Compound; Space group; System; Functional; Remark; Result; measured
BiSbSeTe₂; P2/m, no. 10; -; PBE+D3(BJ); -; lowest optical phonon frequency at Γ (imaginary shown as negative) 45.74 cm-1; -
NaCl-type yttrium bismuthide; -; (0 0 1) slab, film thickness 6.3 Å; GGA-PBEsol; -; calculated energy band gap 0.00 eV; bulk YBi (Fm-3m): band gap = 0 eV (metallic, no gap)
GeSb₂Se₂Te₂; R3m, no. 160; point defect Bi_Sb (site 2 of 2), site fraction 1/8; LAK; doubtful: it includes the strain energy of another functional's geometry; substitution energy -0.32 eV; -
chromium silicon telluride; R-3, no. 148; sheet, number of layers: 1; HSE; -; maximum spin magnetic moment on a single atom 3.419 μ_B; -
WMoC; P2₁/c, no. 14; (0 0 1) slab, film thickness 6.1 Å; GGA-PBE; -; surface formation energy 3.10 J m⁻²; -
SnGe; R-3m, no. 166; point defect Sb_Sn, site fraction 1/14; optB88-vdW; doubtful: it includes the strain energy of another functional's geometry; substitution energy 0.13 eV; -
Re₂WMoO₁₂; P4mm, no. 99; -; GGA-PBE; -; enthalpy of formation -1.81 eV atom⁻¹; -
CoNi; Fd-3m, no. 227; (0 0 1) slab, film thickness 3.5 Å; CHGNet 0.3.0 (machine-learned potential); -; surface formation energy 1.92 J m⁻²; -
AgAl₃; Cmmm, no. 65; point defect Pd_Ag, site fraction 1/8; DFT-LDA; -; electronic density of states near the Fermi level (within about 0.4 eV) 0.365 states/eV per atom; -
Li4BaN2; I41/amd; (110) surface, 5.4 Å film; GGA-PBEsol; -; work function Φ 2.14 eV; -
Mo₄S₇Se; P3m1, no. 156; neutral point defect Se_Mo (site 2 of 4), 48-atom supercell, referenced to the pure elements; r²SCAN; doubtful: it includes the strain energy of another functional's geometry; formation energy 6.89 eV; -
BiSb₃Te₆; Cm, no. 8; sheet, number of layers: 1; PBE+D3(BJ); -; cleavage energy 0.46 J m⁻²; -